[BLYP] ordered Sn₀.₃₇₅Ge₀.₆₂₅S [Cm, no. 8], Cm atomic arrangement with 25% mixed pairs (remark: doubtful: it includes the strain energy of another functional's geometry): ΔEf = -0.3 eV atom⁻¹
[PET-OMat-S (machine-learned potential)] TaTiW₂ [Pm3̄m, no. 221]: bulk modulus B0 = 201 GPa
[rVV10] 1T-NbSe₂, uniaxial [112̄0] strain of -1.2%: calculated band gap Eg = 0.0 eV; vs observed: unstrained NbSe2 (P63/mmc): band gap 0 eV (a metal, no gap)
[MACE-MPA-0 (machine-learned potential)] Nb₆MoCu₅ [Immm, no. 71] (remark: doubtful: it relaxed to a cell whose proportions differ from the given one's by over 8%): mean atomic volume = 16 A^3/atom
[BLYP] La₂Mo₂Al₂C [C2/m, no. 12]: density of states N(E) averaged over approximately EF ± 0.2 eV = 0.768 states/eV per atom
[hybrid DFT (HSE06)] Pb₃MgSe₄ [I4/mmm, no. 139]: calculated direct band gap = 0.817 eV, median energy of optical transitions = 3.280 eV
[mBEEF] Fe3Sn2 [R-3m], +1.5% biaxial strain in the (0001) plane: density of states N(E) averaged over approximately EF ± 0.2 eV = 0.427 states/eV per atom, spin polarization ratio near the Fermi energy = -3.97 %, largest atomic spin magnetic moment = 2.440 μB; vs observed: unstrained Fe3Sn2 (rhombohedral, R-3m): ordered moment 2.02 μB (for Fe, 4.2 K)
[OFR2] Sn5C4O [R-3m]: density of states N(E) averaged over approximately EF ± 0.2 eV = 0.195 states/eV per atom
[PET-OMat-S (machine-learned potential)] Ti₄MoIr₃ [I4/mmm, no. 139]: lowest zone-center optical phonon frequency (negative if imaginary) = 106.6 1/cm
[HSE06+D3(BJ)] Te₄As₃PS₂ [Cm, no. 8] (remark: doubtful: it includes the strain energy of another functional's geometry): ΔEf = 0.1 eV atom⁻¹
[DFT-LDA] Ca₂IrGaO₆ [C2/m, no. 12]: calculated band gap Eg = 0.0 eV
[DFT (PBEsol)] CaMgHg₂Al₂ [P3̄m1, no. 164]: ΔEf = -0.3 eV atom⁻¹
[DFT (r2SCAN)] Mo₃MnGa₂C₂ [P3m1, no. 156]: calculated band gap Eg = 0.0 eV
[optB88-vdW] WHf₂SSe₅ [Cm, no. 8]: density of states N(E) averaged over approximately EF ± 0.2 eV = 0.493 states/eV per atom
[DFT (r2SCAN)] Ti2CoVSi2 [R3m]: ΔEf = -0.5 eV atom⁻¹
[DFT (r2SCAN)] OsTlBr₆ [R3̄m, no. 166], uniaxial [112̄0] strain of +0.75% (remark: doubtful): average electron effective mass = 2.08 mₑ
[GAM] Pb2CdSn3S6 [C2/m], -2% uniaxial strain along [100]: calculated band gap Eg = 0.5 eV
[HSE06+BSE] SiO₂ [P2₁, no. 4]: Eb^exc of the direct-exciton ground state = 1.423 eV, refractive index at 589 nm including excitonic effects = 1.507; vs observed: SiO2 (phase not stated): refractive index 1.55 (average index); SiO2 (α-quartz, P3121): exciton binding energy 0.6 eV (single crystal, approximate, absorption edge minus first exciton peak)
[DFT (r2SCAN)] Ni₄AuAl₃ [P4/mmm, no. 123]: density of states N(E) averaged over approximately EF ± 0.2 eV = 0.533 states/eV per atom
[DFT (PBEsol)] Ba₂ZnAsBi [Cmc2₁, no. 36]: mean atomic volume = 33 A^3/atom
[hybrid DFT (HSE06)] Rb₂CdGeSe₄ [I4̄, no. 82], I4̄ atomic arrangement with 33% mixed pairs: mean atomic volume = 35 A^3/atom
[hybrid DFT (HSE06)] AgZnIn₂ [R3̄m, no. 166], -2.4% biaxial strain parallel to (0001): calculated band gap Eg = 0.0 eV
[r2SCAN+D4] BiInTe₃ [R3m, no. 160]: mean atomic volume = 34 A^3/atom
[HSE12s] PuNi₃ [Pm3̄m, no. 221]: mean atomic volume = 14 A^3/atom; vs observed: PuNi3 (R-3m): volume 14.64 Å³/atom (diffraction)
[DFT (r2SCAN)] Co2B [I4/mcm], at 5 GPa: ΔV/V0 = -1.724 %
[DFT-LDA] C₁₄H₁₆N₂O₆ [P1̄, no. 2], pressurized to 4 GPa: calculated direct band gap = 1.749 eV
[GFN1-xTB (tight binding)] B5PAs3Sb [R3m]: average electron effective mass = 0.38 mₑ
[hybrid DFT (HSE06)] HfTa₂TiO₈ [P2/m, no. 10], pressurized to 7.5 GPa (remark: doubtful: the run may have ended in a false, metastable or unconverged electronic or spin state): total magnetic moment per atom = 0.2 μB per atom
[vdW-DF-cx] PtPbH₆ [R3̄m, no. 166]: calculated band gap Eg = 2.8 eV
[MACE-MPA-0 (machine-learned potential)] Ca2AgSbS4 [Imma], Imma order with 62% unlike pairs: ΔEf = -1.1 eV atom⁻¹
[DFT (PBEsol)] Sr₂CrNbO₆ [Fm3̄m, no. 225], FM spin arrangement: total magnetic moment per atom = 0.3 μB per atom
[MACE-MPA-0 (machine-learned potential)] Pb3SnSe4 [Cmmm]: mean atomic volume = 30 A^3/atom